{"compound": "monoclinic VTi3O8", "space_group": "Cm", "method": "PBE+U", "net magnetization [μB per atom]": 0.08}
{"compound": "Pb2Al", "space_group": "I4/mmm", "method": "optB88-vdW", "calculated energy band gap [eV]": 0.00}
{"compound": "WSeTe", "system": "sheet, +1.2% biaxial strain in its plane", "method": "DFT (LDA)", "remark": "doubtful", "VBM depth below vacuum [eV]": 5.59}
{"compound": "trigonal Pb3Si5", "space_group": "P3m1", "system": "sheared by +1.5% between the [11-20] and [1-100] axes", "method": "rev-vdW-DF2", "⟨dNN⟩ [Å]": 2.491, "min. Si–1NN distance [Å]": 2.324, "maximum first-shell Si–neighbour separation r_max [Å]": 2.348}
{"compound": "rhombohedral ordered Si0.5Ge0.5", "space_group": "R-3m", "method": "DFT (LDA)", "atomic volume [Å³ per atom]": 20.9}
{"compound": "tetragonal PbGeTi2O6", "space_group": "P4/mmm", "method": "MACE-MPA-0 (machine-learned potential)", "remark": "without LO-TO splitting", "highest optical phonon frequency at Γ [cm^-1]": 693}
{"compound": "C40 tantalum disilicide", "space_group": "P6222", "method": "DFT (LDA)", "atomic volume [Å³ per atom]": 14.2, "experiment": "volume 14.47 Å³/atom (diffraction)"}
{"compound": "LuTaO4", "space_group": "P-4m2", "system": "at 3 GPa", "method": "GW (G₀W₀@PBE)", "remark": "doubtful: the step to a band edge, which was taken from another method's bands, may not hold here", "calculated Eg^dir [eV]": 2.485}
{"compound": "MnVO4", "space_group": "Cmmm", "method": "DFT-PBEsol", "formation energy from the elements [eV per atom]": -2.14}
{"compound": "monoclinic TiZr2HfSi4", "space_group": "Pm", "system": "(100) in-plane biaxial strain of +2.4%", "method": "DFT-PBEsol", "length of lattice vector a [Å]": 5.131, "length of lattice vector b [Å]": 3.825, "unit-cell edge length c [Å]": 6.974, "mass density [g/cc]": 6.323, "⟨dNN⟩ [Å]": 2.578, "min. Zr–1NN distance [Å]": 2.686}
{"compound": "WMoS4", "space_group": "P-6m2", "method": "DFT (LDA)", "lowest optical phonon frequency at Γ (imaginary shown as negative) [cm^-1]": 32.38}
{"compound": "wurtzite copper monoiodide", "system": "ε_[0001] = +2%, uniaxial", "method": "PET-OMat-S (machine-learned potential)", "atomic volume [Å³ per atom]": 28.1, "experiment": "unstrained CuI (P63mc): volume 28.51 Å³/atom (diffraction)"}
{"compound": "RuSi2", "space_group": "Fm-3m", "method": "PET-OMat-S (machine-learned potential)", "remark": "doubtful: the cell is unstable against strain in DFT", "polycrystalline shear modulus in the Voigt-Reuss-Hill approximation [GPa]": 43.74, "Hill Young's modulus EH [GPa]": 120.8, "C11 [GPa]": 214.8, "C12 [GPa]": 145.2, "C44 [GPa]": 50.99}
{"compound": "tetragonal ordered Sn0.5Ge0.5Te", "space_group": "P4/mmm", "system": "(001) in-plane biaxial strain of +2%", "method": "DFT-r2SCAN", "atomic volume [Å³ per atom]": 30.7}
{"compound": "trigonal AlYB2N4", "space_group": "P3m1", "method": "PBE+D3(BJ)", "electronic density of states near the Fermi level (within about 0.2 eV) [states/eV per atom]": 0.383}
{"compound": "Sr2ZrNbO6", "space_group": "P4/mmm", "method": "DFT-PBE", "formation energy from the elements [eV per atom]": -3.02}
{"compound": "hexagonal AlTi6SiC4", "space_group": "P-6m2", "system": "ε_[1-100] = -1%, uniaxial", "method": "PET-OMat-S (machine-learned potential)", "ΔE vs. the undeformed cell [meV atom⁻¹]": 1.188, "axial stress under uniaxial loading (tensile positive) [GPa]": -3.021}
{"compound": "Ga3AlAs3Bi", "space_group": "Pm", "method": "DFT-PBEsol", "calculated energy band gap [eV]": 0.00}
{"compound": "L12 PtFe3", "space_group": "Pm-3m", "system": "(001) in-plane biaxial strain of -1%", "method": "DFT-r2SCAN", "atomic volume [Å³ per atom]": 13.2, "experiment": "unstrained PtFe3 (Pm-3m): volume 12.97 Å³/atom (diffraction)"}
{"compound": "ZrSnS4", "system": "sheet", "method": "HSE06@PBE", "calculated energy band gap [eV]": 1.13}
{"compound": "beta-gallium mononitride", "system": "(001) in-plane biaxial strain of -2.4%", "method": "GFN1-xTB (tight binding)", "atomic volume [Å³ per atom]": 12.6, "experiment": "unstrained GaN (P63mc): volume 11.52 Å³/atom (diffraction)"}
{"compound": "monoclinic ordered Sc0.8In0.2N", "space_group": "C2/m", "system": "ε_[100] = -2%, uniaxial", "method": "PET-OMat-S (machine-learned potential)", "ΔE vs. the undeformed cell [meV atom⁻¹]": 4.990, "axial stress under uniaxial loading (tensile positive) [GPa]": -6.750}
{"compound": "PdPtSbI", "space_group": "P3m1", "method": "SevenNet-0 (machine-learned potential)", "atomic volume [Å³ per atom]": 22.9}
{"compound": "GaAl2N3", "space_group": "Cm", "system": "+0.75% biaxial strain in the (010) plane", "method": "DFT (LDA)", "calculated Eg^dir [eV]": 3.326, "experiment": "GaAl2N3 (alloy, P63mc): band gap 4.87 eV (film, optical transmittance and reflectance)"}
{"compound": "3R-MoTe2", "space_group": "R3m", "system": "at 1 GPa", "method": "PW91", "remark": "doubtful: it includes the strain energy of another functional's geometry", "H − H(2H, trigonal prismatic) [meV atom⁻¹]": 3.45}
{"compound": "cubic perovskite strontium hafnium oxide", "system": "at 9 GPa", "method": "DFT (LDA)", "calculated Eg^dir [eV]": 3.810, "experiment": "SrHfO3 (Pnma): band gap 6.1 eV (film, spectroscopic ellipsometry)"}
{"compound": "KLiTa2O6", "space_group": "R3", "system": "+1.5% biaxial strain in the (0001) plane, other dimensions held", "method": "DFT-PBEsol", "one-third of the trace of the high-frequency dielectric tensor": 5.003, "n_avg (long-wavelength limit, mean over directions)": 2.237, "ne − no": -0.064}
{"compound": "orthorhombic VTaN2", "space_group": "Pmm2", "method": "DFT-r2SCAN", "remark": "doubtful", "electronic density of states near the Fermi level (within about 0.2 eV) [states/eV per atom]": 0.071}
{"compound": "cubic ordered MnTe0.75Se0.25", "space_group": "Pm-3m", "system": "same cell size and shape as Ca4Te3Se", "method": "DFT-PBE", "net magnetization [μB per atom]": 2.50}
{"compound": "Hg5Se4Te", "space_group": "I-4m2", "method": "DFT-PBEsol", "length of lattice vector a [Å]": 4.413, "unit-cell edge length c [Å]": 30.74, "mass density [g/cc]": 8.022, "⟨dNN⟩ [Å]": 2.677, "min. Te–1NN distance [Å]": 2.789, "maximum first-shell Te–neighbour separation r_max [Å]": 2.789}
{"compound": "LuGa3", "space_group": "Pm-3m", "method": "DFT-PBEsol", "mass density [g/cc]": 8.962, "⟨dNN⟩ [Å]": 2.930, "length of lattice vector a [Å]": 4.144, "average of the 12 shortest interatomic distances from the Ga site [Å]": 2.930, "experiment": "a = 4.19 Å (Cu3Au type)"}
{"compound": "rhombohedral ordered Ga0.75Al0.25N", "space_group": "R-3m", "method": "PET-OMat-S (machine-learned potential)", "atomic volume [Å³ per atom]": 9.4}